Computed values

rock-salt BaS in Fm-3m, at 6 GPa | PBEsol | Hill shear modulus: 30.17 GPa | Hill-averaged Young's modulus: 79.43 GPa | elastic constant C11: 169.5 GPa | elastic constant C12: 23.36 GPa | elastic constant C44: 15.06 GPa
PbS4Sc3 in Pm-3m | PET-OMAD-S (machine-learned potential) | Hill shear modulus: 37.87 GPa | Hill-averaged Young's modulus: 99.47 GPa | highest Gamma-point phonon wavenumber of the calculated cell: 290.0 cm^-1 | isotropic Poisson ratio (VRH): 0.313 | polycrystalline longitudinal sound velocity: 5.256 km/s | transverse elastic wave velocity in the polycrystal: 2.741 km/s
zinc-blende SZn, at a pressure of 10 GPa | PET-OMAD-S (machine-learned potential) | Hill shear modulus: 30.48 GPa | Hill-averaged Young's modulus: 84.31 GPa | elastic constant C11: 142.7 GPa | elastic constant C12: 109.1 GPa | elastic constant C44: 45.40 GPa | isotropic Poisson ratio (VRH): 0.383 [measured: SZn (F-43m) at ambient pressure: Young's modulus = 87.6 GPa, C12 = 65.3 GPa (single crystal, 300 K); SZn (cubic, F-43m) at ambient pressure: shear modulus = 33 GPa (293 K, polycrystal average from single-crystal data); SZn (sphalerite, F-43m) at ambient pressure: C44 = 43.6 GPa (single crystal, 298 K), Poisson's ratio = 0.29 (CVD material); SZn (zinc blende, F-43m) at ambient pressure: C11 = 98.1 GPa]
BInN2 in P-4m2, biaxial ε∥ = -0.5%, (110) plane | PBEsol | Hill shear modulus: 114.5 GPa | Hill-averaged Young's modulus: 293.6 GPa | E_strain: 0.627 meV atom⁻¹ | average in-plane normal stress (+ tensile, − compressive): -1.851 GPa | isotropic Poisson ratio (VRH): 0.282
Al3InSb4 in P-43m | PET-OMAD-S (machine-learned potential) | Hill shear modulus: 26.42 GPa | Hill-averaged Young's modulus: 67.09 GPa | highest Gamma-point phonon wavenumber of the calculated cell: 315.3 cm^-1 | mixing enthalpy with respect to F-43m AlSb and F-43m InSb: 6.775 meV atom⁻¹ | isotropic Poisson ratio (VRH): 0.270 | Vickers hardness predicted by an empirical model: 3.989 GPa
Al2N3Sc in P3m1, +3% uniaxial strain parallel to [0001] | PBEsol | Hill shear modulus: 55.54 GPa | Hill-averaged Young's modulus: 149.5 GPa | elastic constant C11: 305.8 GPa | elastic constant C12: 109.0 GPa | elastic constant C13: 69.26 GPa
AlMoNiW in F-43m | EAM (force field) | Hill shear modulus: 48.27 GPa | Hill-averaged Young's modulus: 130.3 GPa | elastic constant C11: 184.6 GPa | elastic constant C12: 124.1 GPa | elastic constant C44: 66.01 GPa | isotropic Poisson ratio (VRH): 0.349
NaCl-type CaSe | PBEsol | Hill shear modulus: 34.86 GPa | Hill-averaged Young's modulus: 85.55 GPa | elastic constant C11: 118.8 GPa | elastic constant C12: 18.97 GPa | elastic constant C44: 27.31 GPa
rock-salt MgSe | LDA | Hill shear modulus: 47.34 GPa | Hill-averaged Young's modulus: 115.7 GPa | elastic constant C11: 136.4 GPa | elastic constant C12: 35.96 GPa | elastic constant C44: 45.52 GPa
clausthalite (PbSe) | PBE | Hill shear modulus: 27.46 GPa | Hill-averaged Young's modulus: 68.96 GPa | elastic constant C11: 116.5 GPa | elastic constant C12: 12.35 GPa | elastic constant C44: 17.36 GPa [measured: shear modulus = 26.2 GPa (isotropic average of measured elastic constants), Young's modulus = 64.8 GPa, C11 = 124 GPa (300 K), C12 = 19.8 GPa (rock salt, 195.8 K), C44 = 16 GPa (cubic)]
K2Pt in Fm-3m | PET-OMAD-S (machine-learned potential) | Hill shear modulus: 13.87 GPa | Hill-averaged Young's modulus: 28.32 GPa | elastic constant C11: 31.46 GPa | elastic constant C12: -0.97 GPa | elastic constant C44: 12.50 GPa | isotropic Poisson ratio (VRH): 0.021
F6NaSb in Fm-3m | PBEsol | Hill shear modulus: 9.14 GPa | Hill-averaged Young's modulus: 24.20 GPa | elastic constant C11: 57.00 GPa | elastic constant C12: 5.87 GPa | elastic constant C44: 3.81 GPa
Mg8SiSn3 in Pm-3m | PET-OMAD-S (machine-learned potential) | Hill shear modulus: 26.36 GPa | Hill-averaged Young's modulus: 65.06 GPa | highest Gamma-point phonon wavenumber of the calculated cell: 280.9 cm^-1 | mixing enthalpy with respect to Fm-3m Mg2Si and Fm-3m Mg2Sn: 11.22 meV atom⁻¹ | isotropic Poisson ratio (VRH): 0.234 | polycrystalline longitudinal sound velocity: 4.807 km/s
zinc-blende GaSb in F-43m | PBEsol | Hill shear modulus: 30.79 GPa | Hill-averaged Young's modulus: 77.07 GPa | elastic constant C11: 80.89 GPa | elastic constant C12: 37.12 GPa | elastic constant C44: 38.70 GPa | isotropic Poisson ratio (VRH): 0.252 [measured: shear modulus = 35.4 GPa (zincblende, isotropic polycrystal average), Young's modulus = 76 GPa (sphalerite), C11 = 88.39 GPa (single crystal, 298 K), C12 = 40.3 GPa (cubic), C44 = 43.16 GPa (298 K, ultrasonic wave velocities), Poisson's ratio = 0.248 (isotropic average of measured elastic constants)]
GaLi2Rh in F-43m | PET-OMAD-S (machine-learned potential) | Hill shear modulus: 37.10 GPa | Hill-averaged Young's modulus: 97.77 GPa | elastic constant C11: 112.3 GPa | elastic constant C12: 77.95 GPa | elastic constant C44: 61.65 GPa | isotropic Poisson ratio (VRH): 0.318
Cd2MgSe3 in P3m1 | PET-OMAD-S (machine-learned potential) | Hill shear modulus: 13.65 GPa | Hill-averaged Young's modulus: 37.49 GPa | elastic constant C11: 72.07 GPa | elastic constant C12: 40.43 GPa | elastic constant C13: 35.81 GPa | elastic constant C33: 75.20 GPa
AsNbP in Cm | PET-OMAD-S (machine-learned potential) | Hill shear modulus: 81.38 GPa | Hill-averaged Young's modulus: 203.2 GPa | highest Gamma-point phonon wavenumber of the calculated cell: 353.5 cm^-1 | mixing enthalpy with respect to C2/m NbAs2 and C2/m NbP2: 14.95 meV atom⁻¹ | isotropic Poisson ratio (VRH): 0.248 | polycrystalline longitudinal sound velocity: 6.075 km/s
rock-salt SeSr | PET-OMAD-S (machine-learned potential) | Hill shear modulus: 26.73 GPa | Hill-averaged Young's modulus: 65.73 GPa | elastic constant C11: 98.92 GPa | elastic constant C12: 11.27 GPa | elastic constant C44: 18.98 GPa | isotropic Poisson ratio (VRH): 0.229
O3TeZn4 in P-43m | PET-OMAD-S (machine-learned potential) | Hill shear modulus: 24.28 GPa | Hill-averaged Young's modulus: 67.55 GPa | highest Gamma-point phonon wavenumber of the calculated cell: 401.8 cm^-1 | mixing enthalpy with respect to F-43m ZnTe and F-43m ZnO: 237.7 meV atom⁻¹ | isotropic Poisson ratio (VRH): 0.391 | polycrystalline longitudinal sound velocity: 4.723 km/s
Nb | PBEsol | Hill shear modulus: 32.45 GPa | Hill-averaged Young's modulus: 91.97 GPa | elastic constant C11: 270.8 GPa | elastic constant C12: 141.2 GPa | elastic constant C44: 19.63 GPa | isotropic Poisson ratio (VRH): 0.417 [measured: shear modulus = 38.2 GPa (0 K), Young's modulus = 103.4 GPa (bcc), C11 = 245 GPa (bcc), C12 = 134.5 GPa (bcc, single crystal, 300 K), C44 = 29.3 GPa (single crystal, 298 K), Poisson's ratio = 0.4 (polycrystal, 295 K)]
TlGaPAs in R3m | PET-OMAD-S (machine-learned potential) | Hill shear modulus: 29.86 GPa | Hill-averaged Young's modulus: 76.50 GPa | elastic constant C11: 105.0 GPa | elastic constant C12: 38.53 GPa | elastic constant C13: 29.97 GPa | elastic constant C33: 117.1 GPa
AlN2Sc in P4/nmm, biaxial ε∥ = +0.8%, (001) plane | PBEsol | Hill shear modulus: 166.8 GPa | Hill-averaged Young's modulus: 396.8 GPa | elastic constant C11: 426.0 GPa | elastic constant C12: 41.78 GPa | elastic constant C13: 138.3 GPa
rock-salt BrK in Fm-3m | PBEsol | Hill shear modulus: 8.32 GPa | Hill-averaged Young's modulus: 21.28 GPa | elastic constant C12: 4.79 GPa | elastic constant C44: 4.95 GPa | isotropic Poisson ratio (VRH): 0.279 [measured: shear modulus = 7.86 GPa (rock salt, 300 K, Hill average of single-crystal constants, ultrasonic pulse), Young's modulus = 26.9 GPa (cubic, single crystal), C12 = 5.8 GPa (NaCl type, single crystal, 298 K, adiabatic), C44 = 5.2 GPa (single crystal), Poisson's ratio = 0.272 (rock salt, 293 K, Hill average of single-crystal constants, resonance)]
PbPt in P63/mmc | PET-OMAD-S (machine-learned potential) | Hill shear modulus: 21.93 GPa | Hill-averaged Young's modulus: 61.21 GPa | elastic constant C11: 110.7 GPa | elastic constant C12: 91.88 GPa | elastic constant C13: 74.12 GPa | elastic constant C33: 194.1 GPa